La3Ga3Al2SnO14 in No. 150 by r2SCAN => rigidity modulus 50.4 GPa, Young's modulus 135 GPa, Poisson ratio (ν) 0.34, mass per unit volume 5.62 g/cm³, bulk modulus −V(∂P/∂V) 138 GPa, AU 0.28
SiPF in No. 156 by r²SCAN+rVV10 => rigidity modulus 22.5 GPa, Young's modulus 54.8 GPa, Poisson ratio (ν) 0.22, mass per unit volume 2.26 g/cm³, bulk modulus −V(∂P/∂V) 20.6 GPa, AU 9.5
Ca2Mg12Pd7 in P-6 by r2SCAN => rigidity modulus 21.3 GPa, Young's modulus 57.5 GPa, Poisson ratio (ν) 0.35, mass per unit volume 4.46 g/cm³, bulk modulus −V(∂P/∂V) 63.3 GPa, AU 0.85
Ta2Se3 in No. 11 by r2SCAN => rigidity modulus 46.5 GPa, Young's modulus 115 GPa, Poisson ratio (ν) 0.23, mass per unit volume 9.78 g/cm³, bulk modulus −V(∂P/∂V) 65.7 GPa, AU 0.75; vs experiment: density = 10.04 g/cm³ (Mo2S3 type, X-ray density, X-ray diffraction)
Ca2RhPtSn4 in No. 38 by r2SCAN => rigidity modulus 35.0 GPa, Young's modulus 90.6 GPa, Poisson ratio (ν) 0.29, mass per unit volume 7.83 g/cm³, bulk modulus −V(∂P/∂V) 71.0 GPa, AU 1.0
HfPdZn11 in C2/m by r2SCAN => rigidity modulus 56.1 GPa, Young's modulus 145 GPa, Poisson ratio (ν) 0.29, mass per unit volume 8.77 g/cm³, bulk modulus −V(∂P/∂V) 114 GPa, AU 0.27
strontium zirconate (SrZrO3) in No. 148 by r2SCAN => rigidity modulus 52.2 GPa, Young's modulus 137 GPa, Poisson ratio (ν) 0.32, mass per unit volume 5.03 g/cm³, bulk modulus −V(∂P/∂V) 120 GPa, AU 0.71; vs experiment: SrZrO3 (Pnma): Poisson's ratio = 0.25, bulk modulus = 157 GPa (powder, quoted from McKnight et al. and Knight and Bull); SrZrO3 (orthorhombic-I perovskite, Pnma): density = 5.46 g/cm³ (298 K, theoretical density); SrZrO3 (perovskite, Pnma): Young's modulus = 169.5 GPa (ceramic, pressureless sintered, nanoindentation)
BaCo2In3 in Cmcm by r2SCAN => rigidity modulus 34.1 GPa, Young's modulus 86.1 GPa, Poisson ratio (ν) 0.26, mass per unit volume 7.28 g/cm³, bulk modulus −V(∂P/∂V) 60.5 GPa, AU 0.23